crystal; space group; system; measured; functional; remark; result
akimotoite (MgSiO3); R-3; -; "shear modulus 132 GPa (ilmenite, 298 K, Voigt-Reuss-Hill average), Poisson's ratio 0.24 (akimotoite), C11 472 GPa (ilmenite, single crystal), C12 168 GPa (ilmenite, single crystal), C13 70 GPa (ilmenite structure, 298 K); MgSiO3 (phase not stated): Young's modulus 90 GPa (ceramic)"; optB86b-vdW; -; "isotropic modulus of rigidity 125 GPa; E (polycrystalline average) 309 GPa; aggregate Poisson's ratio 0.240; elastic constant C11 432 GPa; elastic constant C12 143 GPa; elastic constant C13 76.6 GPa"
Co3Al2Si3O12 garnet; -; -; -; r2SCAN; -; E_f -2.51 eV per atom
HfMo2; Fd-3m; -; -; r2SCAN+D4; -; net magnetic moment μ 0.00 μB/atom
calcite-type vanadium borate; -; -; -; rVV10; -; E_f -2.50 eV per atom
AlVTe2O8; P21/c; -; a = 7.935 Å (298 K, X-ray diffraction, on the paper's own axes); r2SCAN+D4; -; "lattice constant a 7.893 Å; b-axis length 4.806 Å; c-axis length 17.588 Å; ∠(a, c) 113.14 degrees"
CsCl-type ScPt; -; -; volume 17.48 Å³/atom (diffraction); HSE06+D3; -; average volume per atom 16.9 A^3/atom
tetragonal Mn2B; I4/mcm; -; volume 9.29 Å³/atom (diffraction); r2SCAN; -; average volume per atom 9.2 A^3/atom
ZnSc2S4 thiospinel; -; -; a = 10.483 Å (spinel); LAK; -; lattice constant a 10.584 Å
marcasite-type ruthenium diarsenide; -; -; -; r2SCANh; -; calculated minimum vertical gap between the valence and conduction bands 1.51 eV
tetragonal EuVO4 (europium orthovanadate); I41/amd, tetragonal; single point on the r2SCAN geometry; -; LC-ωPBE; -; calculated bandgap 8.82 eV
orthorhombic Fe2SiO4 (iron orthosilicate); Pnma, orthorhombic; -; ordered moment 4.4 μB (single crystal, for Fe, single-crystal neutron diffraction); r2SCAN+D4; -; Fe spin moment 3.41 μB
hexagonal BaMnO3 (barium manganite); P63mc, hexagonal; -; -; optB88-vdW; in its own antiferromagnetic order; net magnetic moment μ 0.00 μB/atom
B1 sodium bromide; -; -; zone-centre LO phonon 207 cm⁻¹ (derived from TO frequency and measured dielectric constants, Lyddane-Sachs-Teller relation); B3LYP; -; "highest phonon frequency as q → 0 including the nonanalytic term 195 cm-1; ωLO(q → 0) 195 cm-1"
MoI2; Cmce; -; volume 34.64 Å³/atom (diffraction); vdW-DF-cx; -; average volume per atom 34.4 A^3/atom
orthorhombic CsErZnTe3; Cmcm, orthorhombic; at the r2SCAN+rVV10 geometry; band gap 2.12 eV (orthorhombic, approximate); HSE06; 4f levels left out; calculated bandgap 2.05 eV
calcite-type manganese carbonate; -; -; C33 133 GPa (Brillouin scattering), C44 44.5 GPa (Brillouin scattering), C66 66 GPa (Brillouin scattering); r2SCAN; -; "elastic constant C33 124 GPa; elastic constant C44 42.5 GPa; elastic constant C66 62.3 GPa"
matlockite-type strontium chlorofluoride; P4/nmm, tetragonal; -; bulk modulus 61 GPa; HSE06+D3; -; incompressibility 56 GPa
rock-salt strontium telluride; -; -; -; vdW-DF-cx; -; "elastic constant C33 88.5 GPa; elastic constant C44 14.8 GPa; elastic constant C66 14.8 GPa"
rock-salt lithium chloride; Fm-3m, cubic; -; formation enthalpy -408.8 kJ/mol (cubic, 298 K); HSEsol; -; E_f -1.98 eV per atom
ferroelectric LiNbO3; R3c; -; volume 10.62 Å³/atom (300 K, diffraction); r2SCAN0; -; average volume per atom 10.4 A^3/atom
tetragonal Zr2Ga; I4/mcm, tetragonal; -; formation enthalpy -160 kJ/mol, or -0.553 eV per atom (give or take 0.022, by direct synthesis calorimetry); PET-MAD (a learned potential that was trained on r2SCAN), at its own relaxed structure and not DFT's; -; E_f -0.56 eV per atom
LiGdF4; I41/a; -; -; revPBE; -; static εr 9.7
alpha-manganese(II) sulfide; Fm-3m, cubic; -; a = 5.224 Å (α, 299 K, synthetic); r2SCAN; -; lattice constant a 5.169 Å
hexagonal Sc5Si3; P63/mcm, hexagonal; -; a = 7.861, c = 5.812 Å (cell quoted from ICSD entry 23932); optB86b-vdW; -; "lattice constant a 7.858 Å; c-axis length 5.783 Å"
tetragonal NdAlGe; I41md, tetragonal; -; -; rVV10; -; average volume per atom 22.8 A^3/atom
cubic Cu (copper); Fm-3m, cubic; -; bulk modulus 137.8 GPa; r2SCAN, Reuss's bound at 300 K; -; incompressibility 153 GPa
hexagonal InGaO3; -; single point on the r2SCAN geometry; InGaO3 (β-Ga2O3 type, C2/m): band gap 3.3 eV (approximate); r2SCAN0; -; calculated bandgap 4.39 eV
tetragonal Ru2Ge3; -; -; band gap 0.34 eV (high-temperature, thermal gap); r2SCANh; -; calculated minimum vertical gap between the valence and conduction bands 0.85 eV
rhombohedral Bi2Se3; R-3m; -; formation enthalpy -140.2 kJ/mol (298 K); r2SCANh; -; E_f -0.42 eV per atom
rhombohedral VCl3 (vanadium(III) chloride); R-3, rhombohedral; -; -; AM05; it relaxed far from the starting structure; net magnetic moment μ 0.50 μB/atom
orthorhombic K4Nb6O17 (tetrapotassium hexaniobate); Pna21, orthorhombic; -; volume 15.55 Å³/atom (diffraction); revPBE+D3; -; average volume per atom 15.7 A^3/atom
tetragonal LaCoGe3; I4mm, tetragonal; -; -; vdW-DF3-opt2; -; net magnetic moment μ 0.00 μB/atom